Calculated properties

1. monoclinic AlGa5N6 (space group Cm, monoclinic), +2.4% equibiaxial strain in (010), other strain components zero: GGA-PBEsol mean nearest-neighbor separation 1.955 Å, shortest Al–X distance (X in the first shell) 1.926 Å, first-shell Al bond distance (max.) 1.934 Å
2. orthorhombic Al2In3N2Sb3 (space group Imm2, orthorhombic): LDA mean atomic volume 22.8 Å^3/atom
3. Cd6S3SeTe2 (space group P3m1): PET-OMAD-S (machine-learned potential) E_f -0.50 eV atom⁻¹
4. CsAlSiO4 (space group P1): GGA-PBEsol effective mass of electrons 0.43 m₀
5. orthorhombic Ti2CaSrO6 (space group Cmcm, orthorhombic), biaxial ε∥ = -1.5%, (010) plane: GGA-PBEsol mean atomic volume 11.3 Å^3/atom
6. rhombohedral YLu (space group R-3m, rhombohedral): GGA-PBE E_f 0.05 eV atom⁻¹
7. CuBiTe2 (space group R3m), at 4 GPa: WC N(E) within ~0.2 eV of EF 0.644 states/eV per atom, average electron speed at the Fermi level 6.337 10⁵ m/s
8. Pb2SnTiO6 (space group R3m): GGA-PBEsol (remark: without LO-TO splitting) highest Γ-point phonon frequency 775 cm-1
9. trigonal In4SeS3 (space group P3m1, trigonal): PET-OMat-S+D3(BJ) (machine-learned potential) VRH shear modulus G 15.44 GPa, polycrystalline Young's modulus (Hill) 39.60 GPa, elastic stiffness c11 70.65 GPa, elastic stiffness c12 25.91 GPa, elastic stiffness c13 14.10 GPa, elastic stiffness c33 39.45 GPa
10. hexagonal LiKTe2 (space group P63/mmc, hexagonal), under 1.5 GPa: HSE computed energy band gap 0.60 eV
11. gray antimony (Sb), biaxial ε∥ = -1.5%, (0001) plane: GGA-PBE (remark: doubtful) N(E) within ~0.2 eV of EF 0.106 states/eV per atom
12. B1 zinc(II) oxide: PET-OMat-S (machine-learned potential) mean atomic volume 10.2 Å^3/atom [measured: ZnO (P63mc): volume = 11.90 Å³/atom (293 K, diffraction)]
13. rhombohedral ScTiO3 (space group R3c, rhombohedral): r2SCAN+rVV10 magnetization M 0.20 μB/atom
14. ZrCrN2 (space group P-6m2), on the lattice of ZrWN2: GGA-PBEsol computed energy band gap 0.00 eV
15. CsCl-type MgPd (space group Pm-3m): rVV10 mean atomic volume 16.4 Å^3/atom [measured: volume = 15.19 Å³/atom (diffraction)]
16. In2GaAl2P5 (space group R3m), +3.6% uniaxial strain along [1-100], other dimensions held: SevenNet-l3i5 (machine-learned potential) E_strain 10.48 meV per atom, axial stress under uniaxial loading (tensile positive) 4.059 GPa
17. trigonal magnesium sulphide (space group P3m1, trigonal), biaxial ε∥ = +1%, (0001) plane: GGA-PBE lowest zone-center optical phonon frequency (negative if imaginary) 36.59 cm-1, direction-averaged optical dielectric constant 4.040, n∞ (orientational average) 2.010, optical birefringence (extraordinary minus ordinary) 0.002 [measured: unstrained MgS (Fm-3m): refractive index = 2.271 (at 589 nm, 298 K); unstrained MgS (rock salt, Fm-3m): electronic permittivity = 5.1]
18. Ge2SSe3 (space group C2), +2.4% biaxial strain in the (001) plane: SevenNet-0 (machine-learned potential) mean atomic volume 29.0 Å^3/atom
19. orthorhombic SnSiO4 (space group Cmmm, orthorhombic), biaxial ε∥ = +0.75%, (001) plane: GGA-PBEsol (remark: without LO-TO splitting) highest Γ-point phonon frequency 811 cm-1
20. Pt4SSe7 (space group P3m1): rev-vdW-DF2 ρ_calc 9.334 g/cm3, mean nearest-neighbor separation 2.521 Å, lattice parameter a 3.760 Å, lattice parameter c 19.83 Å, ⟨dNN⟩ (Pt site, 6-fold coordination) 2.524 Å
21. rock-salt NaF (space group Fm-3m): GGA-PBEsol computed energy band gap 6.35 eV [measured: optical gap = 10.6 eV (lowest absorption peak)]
22. monoclinic Al2ZnNi (space group P21/m, monoclinic), biaxial ε∥ = -1%, (010) plane: GGA-PBE computed energy band gap 0.00 eV
23. monoclinic FeRuTe4 (space group P2/m, monoclinic), uniaxially strained by -1% along [010]: LDA E_strain 1.159 meV per atom, axial stress under uniaxial loading (tensile positive) -1.749 GPa
24. WMo2VSe8 (space group P-6m2): r2SCAN+rVV10 N(E) within ~0.4 eV of EF 0.111 states/eV per atom, spin polarization near the Fermi level -25.73 %, highest spin magnetic moment among all atomic sites 1.086 Bohr magnetons